Simulation summary

PbMg4SeTe4 (I4/mmm) was studied in LAK, where its V/N equals 28.0 Å³/atom. Ni<sub>2</sub>ZrSi<sub>2</sub> (I4/mmm, tetragonal) was studied in r2SCAN, where its electron-phonon resistivity at 300 K equals 12.5 μΩ·cm. Pb<sub>2</sub>FeLiO<sub>6</sub> (R3, rhombohedral) was studied in MACE-MPA-0 (machine-learned potential) (remark: without LO-TO splitting), where its highest optical phonon frequency at Γ equals 553 1/cm. MgCdZn2S4 (Amm2) was studied in r2SCAN, where its minimum optical phonon frequency ω<sub>min</sub> at the Γ point (imaginary modes negative) equals 55.20 1/cm, its mean electronic dielectric constant ε<sub>∞</sub> equals 4.995 and its directionally averaged long-wavelength refractive index equals 2.235. Within PBEsol, Al<sub>2</sub>GaBN<sub>4</sub> (I-4, tetragonal) (under biaxial strain of -1% in the (001) plane) is found to have a strain energy of 2.176 meV/atom and a mean biaxial stress (tension positive) of -3.523 GPa. Within r2SCAN, BaMgAl (I4/mmm) (+1% uniaxial strain along [110]) is found to have a minimum optical phonon frequency ω<sub>min</sub> at the Γ point (imaginary modes negative) of 68.32 1/cm. Within PBEsol, Sn2Si7Ge (Cm) is found to have a heat of formation of 0.08 eV per atom. V<sub>2</sub>MgTe<sub>4</sub> (C2/m, monoclinic) was studied in PBEsol, where its minimum optical phonon frequency ω<sub>min</sub> at the Γ point (imaginary modes negative) equals 79.00 1/cm. Within r2SCAN+rVV10, Pt<sub>3</sub>Ni (Pmmm, orthorhombic) is found to have a density of states within about 0.2 eV of the Fermi energy of 1.139 states/eV per atom, a mean Fermi velocity ⟨v<sub>F</sub>⟩ of 3.451 10⁵ m/s, a spin polarization near E<sub>F</sub> of -43.93 % and a largest local spin magnetic moment μ<sub>spin</sub> of 1.014 μB. Within PBEsol, Zn<sub>4</sub>Ca<sub>3</sub>BaGe<sub>4</sub> (C2/m, monoclinic) (uniaxially strained by -2.4% along [001], zero transverse strain) (remark: without LO-TO splitting) is found to have a highest optical phonon frequency at Γ of 252 1/cm. PbZr<sub>2</sub>Ba<sub>3</sub>O<sub>9</sub> (P-3m1, trigonal) was studied in r2SCAN+rVV10, where its V/N equals 15.0 Å³/atom. BiCu<sub>3</sub>Te<sub>4</sub> (I4/mmm, tetragonal) was studied in PBEsol, where its bulk modulus B equals 69 GPa. Within r2SCAN, GaB4P5 (R3m) is found to have a minimum optical phonon frequency ω<sub>min</sub> at the Γ point (imaginary modes negative) of 93.60 1/cm. Within PBE0, Pb2Hg2ZnS5 (I-4m2) is found to have a calculated minimum direct energy gap of 2.225 eV. BaRuP (P4/nmm) was studied in AM05 (remark: without LO-TO splitting), where its highest optical phonon frequency at Γ equals 371 1/cm. Ca2MgZnGa4Al2 (C222) was studied in LDA, where its calculated electronic band gap equals 0.00 eV. CuNi<sub>6</sub>Ta (P-6m2, hexagonal) was studied in PBEsol, where its density of states within about 0.2 eV of the Fermi energy equals 0.982 states/eV per atom, its Hill-averaged shear modulus G<sub>H</sub> equals 82.61 GPa, its VRH-averaged elastic modulus E equals 221.1 GPa, its elastic constant C<sub>11</sub> equals 344.7 GPa, its elastic constant C<sub>12</sub> equals 183.8 GPa and its elastic constant C<sub>13</sub> equals 148.2 GPa. Ga<sub>2</sub>PbTe<sub>4</sub> (Cccm, orthorhombic) was studied in PBEsol, where its bulk modulus B equals 31 GPa. vanadium monoxide (P4/nmm, tetragonal) (sheared by +2.25% between the [100] and [001] axes) was studied in HSE06 (remark: without LO-TO splitting), where its highest optical phonon frequency at Γ equals 549 1/cm. Within r2SCAN, SnIr<sub>2</sub>Sr<sub>2</sub>Si (P4mm, tetragonal) is found to have a density of states within about 0.4 eV of the Fermi energy of 0.490 states/eV per atom and a largest normal-mode wavenumber at the simulation cell's Brillouin-zone center of 353.1 1/cm. Within PET-MAD-S 1.6 (machine-learned potential), Zn<sub>2</sub>PdTa<sub>2</sub>Zr (I4mm, tetragonal) is found to have a largest normal-mode wavenumber at the simulation cell's Brillouin-zone center of 227.4 1/cm. FeMnSi<sub>8</sub> (Cmmm, orthorhombic) was studied in LDA+SOC, where its density of states within about 0.4 eV of the Fermi energy equals 0.483 states/eV per atom, its largest local spin magnetic moment μ<sub>spin</sub> equals 0.238 μB and its largest magnitude of the atomic orbital moment μ<sub>L</sub> equals 0.009 μB. Within MACE-MPA-0 (machine-learned potential), Ru<sub>3</sub>NbTaTi (P4mm, tetragonal) is found to have a bulk modulus B of 203 GPa. Within LDA, SiGe (P6<sub>3</sub>mc, hexagonal) is found to have a minimum optical phonon frequency ω<sub>min</sub> at the Γ point (imaginary modes negative) of 52.20 1/cm. AlYP<sub>2</sub> (P3m1, trigonal) was studied in PBEsol, where its heat of formation equals -0.67 eV per atom. Ga<sub>3</sub>InAu<sub>4</sub>Hf<sub>4</sub> (P-43m, cubic) (at 4 gigapascals) was studied in PBEsol (remark: without LO-TO splitting), where its highest optical phonon frequency at Γ equals 205 1/cm. Within r2SCAN+SOC, RbCO3 (R-3c) (-2.4% biaxial strain in the (11-20) plane) is found to have a strain energy of 1.526 meV/atom and a mean biaxial stress (tension positive) of -0.517 GPa. Within r2SCAN, Sr2AgMg (Amm2) is found to have a density of states within about 0.2 eV of the Fermi energy of 0.727 states/eV per atom and a mean Fermi velocity ⟨v<sub>F</sub>⟩ of 4.544 10⁵ m/s. CZTS (I-4, tetragonal) (under biaxial strain of +2.4% in the (001) plane) was studied in PBEsol (remark: without LO-TO splitting), where its highest optical phonon frequency at Γ equals 328 1/cm. Experimentally, unstrained Cu2ZnSnS4 (I-4) has a highest zone-centre phonon of 352 cm⁻¹ (single crystal, polarised Raman scattering). Within PBEsol, RuNbAs (F-43m, cubic) (remark: doubtful: the gap is so narrow that the bands may be inverted) is found to have a directional harmonic mean hole mass ⟨1/m<sub>h</sub>*⟩⁻¹ of 0.611 m0. Within WC, TaSrP<sub>2</sub>O<sub>8</sub> (C2/m, monoclinic) (under biaxial strain of -2% in the (001) plane) is found to have a density of states within about 0.4 eV of the Fermi energy of 0.393 states/eV per atom. Nb<sub>2</sub>ZrCN<sub>2</sub> (I4/mmm, tetragonal) was studied in HSE06, where its density of states within about 0.2 eV of the Fermi energy equals 0.335 states/eV per atom.